[HSE06+D3] Hf2Pt3SSe9 (Cm, no. 8): computed band gap = 1.1 eV
[HSE06] SnTi3 (Pm-3m, no. 221), biaxially strained by +1.2% in the (110) plane: density of states within about 0.2 eV of the Fermi level = 0.848 states/eV per atom, mean Fermi velocity = 2.246 10⁵ m/s, energy relative to the unstrained cell = 4.264 meV/atom, mean in-plane stress, positive in tension = 3.035 GPa
[LDA] Hg3Mg3Se4Te2 (P3m1, no. 156): volume = 29 Å³/atom
[r2SCAN] Sr3ZnS4 (P4/mmm): volume = 25 Å³/atom
[mBJ] AsAu2InSe4 (I-4, no. 82), lattice parameters set to Au2GaAsSe4 values: mean electron mass = 0.33 m_e
[r2SCAN] In4Mn3PdY2 (P-4m2, no. 115): net moment = 1.2 μB/atom
[WC] Xe (Im-3m, no. 229) (remark: doubtful): hole mass (harmonic mean over directions) = 2.127 m_e
[HSE06] AsLi3O4 (P-43n, no. 218), biaxially strained by -1.5% in the (001) plane: volume = 10 Å³/atom
[LDA] CO2 (P4_2/mnm, no. 136): volume = 8 Å³/atom; vs experiment: CO2 (Pa-3): volume = 14.82 Å³/atom (150 K, diffraction)
[HSE06+D3(BJ)] BiHf4Pt4Sb3 (Fmm2, no. 42): computed band gap = 0.0 eV
[vdW-DF2] CrO2V (R-3m, no. 166), parallel magnetic moments: net moment = 0.7 μB/atom
[PBEsol] Mg4IrPtAl2 (P-6m2), at 2 GPa: reflectance at 589 nm = 53.42 %, refractive index at 589 nm = 3.146, extinction coefficient at 589 nm = 3.135, refractive index at 193 nm = 1.240, extinction coefficient at 193 nm = 1.798
[PBEsol] C3Si7 (Cm, no. 8), biaxially strained by +2.4% in the (001) plane: computed band gap = 0.0 eV
[PET-OMat-S (machine-learned potential)] O8Ti3V (Pm, no. 6) (remark: without LO-TO splitting): top optical phonon = 1002 cm-1
[MACE-MPA-0 (machine-learned potential)] LiLa2AgO2Te2 (P-4m2): energy of formation = -2.2 eV/atom
[rev-vdW-DF2] Sn3Te4 (R-3m): computed band gap = 0.0 eV
[r2SCAN+rVV10] Br3OW (C2/m, no. 12): lattice constant a = 13.10 Å, lattice constant b = 3.770 Å, lattice constant c = 11.32 Å, density = 5.873 g/cm³, mean distance to the nearest neighbour = 2.249 Å, β of the conventional cell = 117.2 °; vs experiment: Br3OW (phase not stated): density = 5.87 g/cm³
[HSE06] CrPt2 (Immm) (remark: not the ground state; doubtful): density of states within about 0.2 eV of the Fermi level = 0.503 states/eV per atom, mean Fermi velocity = 5.633 10⁵ m/s
[r2SCAN] tetragonal O3SnSr, (001) biaxial strain, ε_∥ = +3%, ε_⊥ = 0 (remark: doubtful): hole mass (harmonic mean over directions) = 1.724 m_e
[r2SCAN] W2Si3Ge (Amm2), -1.2% uniaxial strain along [100]: longest distance from Ge to its first shell of neighbours = 2.654 Å, mean transverse strain = 0.167 %
[PBEsol] Co2CrCuO4 (C2/m, no. 12), biaxially strained by +2.4% in the (001) plane: lattice constant a = 11.76 Å, lattice constant b = 2.916 Å, lattice constant c = 4.829 Å, density = 6.065 g/cm³, mean distance to the nearest neighbour = 1.907 Å, shortest distance from Cu to its first shell of neighbours = 1.910 Å
[MACE-MPA-0 (machine-learned potential)] CoCuRbTe2 (I-4m2, no. 119): lowest optical phonon at the zone centre (negative if imaginary) = 48.42 cm⁻¹
[PBEsol] AuBr3ClFe (P1, no. 1): net moment = 0.0 μB/atom
[HSE06] ZnInGeAs3 (Cm), -1.5% biaxial strain in the (001) plane (remark: doubtful): computed band gap = 0.4 eV
[r2SCAN+D3(BJ)-ATM] TiIn7 (Fm-3m): energy of formation = 0.0 eV/atom
[HSE06] Br6Cs2KY (P4/mmm, no. 123), P4/mmm-ordered, unlike-pair fraction 67%: energy relative to the Fm-3m order = 47.14 meV/atom
[r2SCAN] Ba2InLi6 (P-3m1, no. 164), -1.5% strain applied along the [0001] axis: lattice constant a = 6.497 Å, lattice constant c = 7.204 Å, density = 2.718 g/cm³, longest distance from Li to its first shell of neighbours = 3.884 Å
[PET-MAD-S 1.6 (machine-learned potential)] Nb4AlC2 (R-3m): shear modulus (Hill average) = 84.29 GPa, Young's modulus (Hill average) = 219.6 GPa, elastic constant C11 = 332.8 GPa, elastic constant C12 = 99.67 GPa, elastic constant C13 = 135.1 GPa, elastic constant C33 = 264.3 GPa
[PET-MAD-S 1.6 (machine-learned potential)] ordered Sn0.5Ge0.25Si0.25 (R3m, no. 160): elastic constant C44 = 23.28 GPa, Poisson's ratio (Hill average) = 0.290, Vickers hardness (empirical estimate) = 3.877 GPa, longitudinal speed of sound in a polycrystal = 4.184 km/s, transverse speed of sound in a polycrystal = 2.275 km/s, elastic Debye temperature = 248.0 K
[PBEsol] TaCo2 (I4/mmm): net moment = 0.5 μB/atom
[HSE06] LiNbO3-type MgO3Ti, biaxially strained by +1% in the (0001) plane: strain normal to the (0001) plane = -0.654 %
[r2SCAN+D3(BJ)] beta-KrF2 (P42/mnm), at 4 GPa: mean electron mass = 0.87 m_e